DFT results

1. K₄SeSO₆ (P3m1), -3% (0001) biaxial strain, out-of-plane dimension fixed: HISS theoretical min. direct gap 6.601 eV
2. SbAsN₆ (R3): r²SCAN-L theoretical min. direct gap 1.096 eV
3. In₄AlP₅ (R3m): evGW@r²SCAN theoretical min. direct gap 1.868 eV; vs expt.: Al0.2In0.8P (P63mc): band gap 1.8 eV (nanostructure, 300 K, broad cathodoluminescence peak assigned to the shell)
4. tetragonal SrTiO3 (I4/mcm), +2.4% shear strain between [110] and [001]: DD-RSH-CAM theoretical min. direct gap 4.386 eV; vs expt.: unstrained SrTiO3 (perovskite, I4/mcm): band gap 3.26 eV (single crystal, 3 K, optical absorption)
5. delafossite ScCuO2 (R-3m), -0.8% uniaxial strain along [1-100]: HSE06 theoretical min. direct gap 3.642 eV; vs expt.: unstrained ScCuO2 (3-layer polytype, R-3m): optical gap 3.88 eV (powder, UV-vis absorption spectra)
6. LiHgBiF₆ (P3), uniaxial [0001] strain of +1%, laterally clamped: vdW-DF-cx theoretical min. direct gap 3.788 eV
7. Li₂GeSe₃ (Imm2), -1% (001) biaxial strain: HSE06 theoretical min. direct gap 1.618 eV, E_strain 0.755 meV/atom, half-trace of the in-plane stress tensor (compression negative) -0.519 GPa
8. MgHgTe2 (Pmn21), at 1 GPa: HISS theoretical min. direct gap 1.757 eV
9. Sc₃InAl₂N₆ (P-3m1), in the unit cell of Sc₃GaAl₂N₆: DD-RSH-CAM theoretical min. direct gap 3.694 eV
10. Zn₃Pb₃Se₅Te (P3m1), in the unit cell of Zn₃Hg₃Se₅Te: TASK theoretical min. direct gap 1.750 eV
11. Cd₂SeTe (I-42d), at 1 GPa: RS-DDH theoretical min. direct gap 1.475 eV
12. monoclinic ZrO2 (P21/c), at 15 GPa: HSE03 theoretical min. direct gap 5.645 eV; vs expt.: ZrO2 (monoclinic, P21/c) at ambient pressure: smallest direct gap 5.3 eV (electron energy loss spectroscopy)
13. SnZrCl6 (R-3), -0.8% uniaxial strain along [0001]: GLLB-SC theoretical min. direct gap 3.997 eV
14. In2S2Se (Imm2): HSE06 theoretical min. direct gap 1.294 eV
15. Na₂LaBiS₄ (P2/m): r²SCAN theoretical min. direct gap 2.518 eV
16. Cs₃Au₂I (Immm), uniaxially strained by -1% along [001]: MN12-SX theoretical min. direct gap 2.872 eV
17. Cs₂LiSbBr₆ (Fm-3m): PBE0 theoretical min. direct gap 4.140 eV
18. alpha-AgGaO₂ (R-3m): r²SCAN theoretical min. direct gap 2.318 eV; vs expt.: AgGaO2 (β, cristobalite structure, Pna21): band gap 2.18 eV
19. GeSi3 (Pmmn), -1.5% biaxial strain in the (001) plane: MN12-SX theoretical min. direct gap 1.285 eV
20. CdMg₂S₂Se (R3m), at 8 GPa: HISS theoretical min. direct gap 3.315 eV
21. CdZrSeO6 (P312): B1WC theoretical min. direct gap 3.155 eV
22. Mg3Zn2Se5 (R-3m): HSE06 theoretical min. direct gap 1.925 eV
23. Sr₂ZnO₃ (Pnma): r²SCAN+D3(BJ)-ATM theoretical min. direct gap 3.345 eV
24. KLaSe₂ (R-3m): PBE0@PBE theoretical min. direct gap 4.197 eV